First-principles data

At the PBE+D3(BJ) level, Ag5Br4F (I4/mmm) (remark: doubtful: it includes the strain energy of another functional's geometry) shows a formation energy from the elements of -0.48 eV per atom.
At the DFT-PBEsol level, YBCO (YBa2Cu3O7) (+0.75% shear strain between [010] and [100]) shows a density of states within about 0.4 eV of the Fermi energy of 0.313 states/eV per atom, an E_strain of 0.213 meV per atom and a shear stress σ_s of 0.675 GPa.
According to GFN1-xTB (tight binding), Ge7Si3 (R3m) (ε_[0001] = +4.5%, uniaxial) has a volume per atom of 24.2 Å³ per atom.
According to WC, a sheet of ZrSnS4 has a computed min. direct gap of 0.787 eV.
According to DFT-PBE, MoNTi (Fdd2) has a density of states within about 0.4 eV of the Fermi energy of 0.718 states/eV per atom.
At the DFT-PBEsol level, AlAs6Ga3In2 (Cm) shows a shortest As–neighbor distance in the first coordination shell of 2.427 angstrom and a longest center-to-vertex distance in the As coordination polyhedron of 2.624 angstrom.
According to DFT-PBEsol, B2O7SrTi2 (R32) (at the lattice parameters of SrAl2B2O7) has a maximum local spin moment of 0.852 μB.
At the GFN1-xTB (tight binding) level, B3InN4 (Imm2) shows a computed band gap of 0.75 eV.
At the DFT-PBEsol level, rhombohedral barium metatitanate (R3m) (ε_[0001] = -2%, uniaxial) shows a computed min. direct gap of 2.836 eV. Experimentally, unstrained BaTiO3 (tetragonal, P4mm) has a smallest direct gap of 3.05 eV (single crystal, 298 K, from k^2 extrapolation, optical absorption edge).
At the DFT-PBE level, carbon (Fd-3m) (ε_biax = +1.5% in the (111) plane) shows a volume per atom of 5.9 Å³ per atom. Experimentally, unstrained C (Fd-3m) has a volume of 5.67 Å³/atom (283 K, diffraction).
At the DFT-PBE level, As2Ga3Sb (I-4m2) shows a volume per atom of 25.9 Å³ per atom.
According to MACE-MPA-0 (machine-learned potential), CdO6Sn2Zn (R3) has a volume per atom of 12.7 Å³ per atom.
At the DFT-PBEsol level, HgTe (I-4m2) (remark: doubtful: the k-mesh, or the interpolation on it, may be too coarse) shows a lattice parameter along the a axis of 5.886 angstrom, a c of 3.079 angstrom and a ⟨d_NN⟩ of 3.042 angstrom.
At the DFT-PBE level, S2Se3Te3Zn8 (Pmm2) shows a density of 5.702 g/cm3, a ⟨d_NN⟩ of 2.521 angstrom, a lattice parameter along the a axis of 3.659 angstrom, a lattice constant b of 7.459 angstrom, a c of 12.88 angstrom and a mean radius of the first coordination shell around the zinc site of 2.794 angstrom.
According to GFN1-xTB (tight binding), GeSi2 (I-4m2) (-2% uniaxial strain along [001]) has a computed band gap of 0.28 eV.
According to DFT-PBEsol, Fe2Ni3Ru3 (Pmmm) has a longest center-to-vertex distance in the Ni coordination polyhedron of 2.581 angstrom.
According to PET-MAD-S 1.6 (machine-learned potential), BaSe2Zn (P3m1) (under an applied pressure of 0.5 GPa) has a volume per atom of 33.2 Å³ per atom.
At the DFT-r2SCAN level, AlRhRuTa (P4mm) shows a density of states within about 0.2 eV of the Fermi energy of 0.545 states/eV per atom and a Fermi velocity averaged over the Fermi surface of 4.431 10⁵ m/s.
According to SevenNet-l3i5+D3(BJ) (machine-learned potential), GaIn2Sb3 (Cc) has an elastic Debye temperature θ_D of 163.6 K.
According to DFT-PBEsol, CuGa2LiSe4 (I-4) has a conduction-band effective mass of 0.12 m0.
At the WC level, TiNb (Pmmn) shows a formation energy from the elements of 0.10 eV per atom.
At the PET-OMat-S (machine-learned potential) level, Ga4Al4P3As5 (Pm) (+1.6% uniaxial strain along [010]) shows a volume per atom of 22.8 Å³ per atom.
At the DFT-PBE level, a sheet of GeSe4Sn (in-plane ε_xx = ε_yy = +1.2%) (remark: without LO-TO splitting) shows a highest optical phonon frequency at Γ of 267 cm^-1.
According to PBE+D3(BJ), PtS4Ta (P2/m) has a formation energy from the elements of -0.66 eV per atom.